Computed values

According to PBEsol+DMFT, Zr2RuSi3 (No. 194) has a largest paramagnetic-state d-shell local moment at long times of 0.079 μB, a largest instantaneous d-shell magnetic moment of 1.431 μB and a quasiparticle mass renormalization of 1.038. According to r²SCAN, CaNbO2 (No. 166) has a V/N of 11.8 Å3/atom. At the r²SCAN level, B4 MgS (initial structure: wurtzite) shows a formation energy from the elements of -1.67 eV/atom. When MgS (Fm-3m) is measured, the formation enthalpy is -347 kJ/mol (298 K). According to optPBE-vdW, Hf2CAs (P63/mmc) (remark: without LO-TO splitting) has a highest phonon wavenumber at q = 0 (without LO–TO splitting) of 506 cm^-1. According to HSE06, BiAsO4 (I41/a) has a V/N of 12.7 Å3/atom. In experiments on BiAsO4 (I41/a), the volume is 12.58 Å³/atom (diffraction). At the rVV10 level, C28H20N2O4 (No. 15) (under an applied pressure of 1.5 GPa) shows a theoretical lowest direct bandgap of 1.148 eV. At the SCAN+rVV10 level, IrN2 (No. 58) (remark: doubtful: it includes the strain energy of another functional's geometry) shows a formation energy from the elements of 0.34 eV/atom. According to r²SCAN, ErTiSi (No. 129) (ε_biax = +2.4% in the (110) plane) (remark: doubtful: the cell isn't fully relaxed) has a magnetization M of 0.81 Bohr magnetons per atom. According to PET-MAD-S 1.6 (machine-learned potential), Cu8In3Sn (R3m) has an elastic constant C44 of 32.38 GPa, a Poisson's ratio (Hill) of 0.339, a polycrystalline longitudinal elastic wave velocity vl of 4.002 km/s, a polycrystalline transverse sound velocity of 1.976 km/s and a Debye temperature derived from elastic moduli of 269.1 K. At the HSE06 level, Pb3Ag2Zn2P4 (P-3m1) (on the lattice of Ca3Ag2Zn2P4) shows a theoretical band gap of 0.00 eV. According to r²SCAN, Sc5PAs4 (No. 71) has a V/N of 20.2 Å3/atom. According to r²SCAN+D3(BJ), Ga2STe2 (No. 12) has an average electron effective mass of 0.30 m_e. At the PBEsol+DMFT level, CdMn3Se2Te2 (No. 160) (under an applied pressure of 2 GPa) (remark: not the ground state) shows a largest paramagnetic-state d-shell local moment at long times of 4.413 μB and a largest instantaneous d-shell magnetic moment of 4.462 μB. According to PBEsol, Pb2Zn3SnS6 (No. 156) has a formation energy from the elements of -0.47 eV/atom. At the LDA level, NbPt2 (No. 227) shows a formation energy from the elements of -0.29 eV/atom. According to rVV10, GaNF (No. 12) (remark: doubtful) has an average electron effective mass of 1.60 m_e. According to MACE-MPA-0 (machine-learned potential), GdTiO3 (No. 194) has a minimum optical phonon frequency ω_min at the Γ point (imaginary modes negative) of 65.77 cm^-1. At the PET-OMat-S (machine-learned potential) level, Ba2Os3O8 (No. 12) (remark: without LO-TO splitting) shows a highest phonon wavenumber at q = 0 (without LO–TO splitting) of 599 cm^-1. At the PBEsol level, Ca2Au2Cu3 (C2/m) (+2.4% uniaxial strain along [001]) shows a V/N of 18.6 Å3/atom. According to N12-SX, In3Al3As2Sb4 (No. 156) has a theoretical band gap of 0.30 eV. At the AM05 level, La2Fe4RhB4 (No. 69) shows a N(E) within ~0.4 eV of EF of 0.746 states/eV per atom, a spin polarisation near the Fermi level of -39.34 % and a largest on-site spin moment of 1.205 μB. According to PBEsol, RuCo2Ni (Cm) has an a-axis length of 8.286 Å, a lattice parameter b of 2.509 Å, a unit cell dimension c of 4.344 Å, a density ρ of 10.37 g/cm³, a mean distance to the closest neighbouring atom of 2.469 Å and a conventional-cell β of 100.1 degrees. At the DD-r²SCANH level, KGaPbS4 (No. 82) (at the lattice parameters of KGaSnS4) shows a theoretical lowest direct bandgap of 3.180 eV. At the HSE06 level, Sc2Re2BC2 (No. 1) shows a theoretical band gap of 0.00 eV.